DFT results

With DFT (r2SCAN), we obtain for Ti2Ta2C3 (space group C2/m) a B0 of 235 GPa.
Calculations on SrLaGa3O7 (space group Cmm2) with DFT (r2SCAN) yield a modulus of rigidity (G) of 47 GPa and a Young's modulus (Y) of 123 GPa.
With Boltzmann equation in PET-MAD, on a structure that the potential relaxed and DFT didn't, we obtain for Ge3SiO8 (space group Cmmm) (temperature: 300) a relative coherence contribution to the lattice thermal conductivity at room temperature (BTE, machine-learned potential) of 1.31 %, a 4ph share of the total scattering rate of heat-carrying phonons at room temperature (phonon BTE with an ML potential) of 2.0 %, a phonon mean free path at 50% cumulative lattice thermal conductivity at room temperature (BTE, machine-learning potential) of 67.3 nm, a BTE-calculated a-axis lattice thermal conductivity κL at room temperature using a machine learning potential (MLP) of 35.27 W/m-K, a phononic thermal conductivity κph parallel to the crystallographic b axis at room temperature from the BTE with a machine learning potential (MLP) of 33.29 W/m-K and a κL,c(300 K) from MLIP + phonon BTE of 48.88 W/m-K.
With r²SCAN+U, we obtain for Ca2CrNbO6 (space group P21/c) a ρ_calc of 4.65 g cm⁻³ and an energy above the convex hull of competing phases of -25 meV atom⁻¹.
With DFT (r2SCAN), we obtain for Mg5(AsO4)3F (space group P63/m) a DOS effective mass of electrons mde of 0.43 m_0, a hole density-of-states effective mass of 12.10 m_0, a closest approach in energy of the next band to the lowest conduction band in the vicinity of the CBM of 1.86 eV, a lightest principal electron mass of 0.41 m_0, a heaviest principal electron mass of 0.49 m_0 and an energy of the lowest opposite-spin conduction state above the conduction band minimum of 0.00 eV.
Calculations on cubic strontium molybdenum trioxide (space group Pm-3m) with DFT (r2SCAN) yield a ρ_calc of 6.07 g cm⁻³, an energy above the convex hull of competing phases of -7 meV atom⁻¹, an energy of cohesion of 5.83 eV per atom and an electronic DOS g(EF) of 0.28 per eV per atom. In the lab, SrMoO3 (Pm-3m) shows a density of 6.12 g/cm³ (perovskite, from unit-cell volume).
With r²SCAN+rVV10, we obtain for the (001) facet of BiRhTe (space group Pca21) a specific surface energy of 1.01 J m-2.
Calculations on Sc2OsSn (space group Fm-3m) with DFT (r2SCAN) yield a cell volume per atom of 18.9 Å3/atom.
Calculations on Ca3Ag2Ge (space group P-3m1) with DFT (r2SCAN) yield a principal plasma energy ratio ħω_p,mid/ħω_p,max of 1, a fraction of incident solar radiation absorbed by a flat surface of 39 %, a daylight transmittance at a film thickness of 200 nm of 0.00 %, a plasmonic figure of merit −ε′/ε″ at 555 nm of 0.45, a reflectance at 555 nm of 53 % and a ΔR between polarizations at 555 nm of 6 points.
With r²SCAN+rVV10, we obtain for the (02-21) facet of Hf2AuAl3 (space group R-3m) an electron work function of 4.22 eV.
Calculations on PrMn2Si2 (space group I4/mmm) with r²SCAN, from the Fermi surface yield an average plasma frequency of 2.47 eV.
With r²SCANh, we obtain for Ca2Sn3O8 (space group C2/m) a theoretical energy gap of 4.20 eV.
Calculations on GdCuS2 (space group P21/c) with r²SCAN with independent particles and HSE06's gap, where absorption reaches 1 per μm yield a photon energy at which the absorption coefficient reaches 1 μm⁻¹ of 2.25 eV.
With r²SCAN+rVV10, we obtain for the (10-1) facet of Th4OsBi3 (space group P2/c) a specific surface energy of 0.91 J m-2.
Calculations on Zr6AlC4 (space group Cmcm) with r²SCAN, at 300 K with vibrations yield a vibrationally corrected r²SCAN volume at room temperature of 15.51 Å3/atom.
Calculations on Ag2ZnSiO4 (space group Pc) with hybrid DFT (HSE06) yield a cell volume per atom of 13.2 Å3/atom. In experiments on it, the volume is 12.98 Å³/atom (diffraction).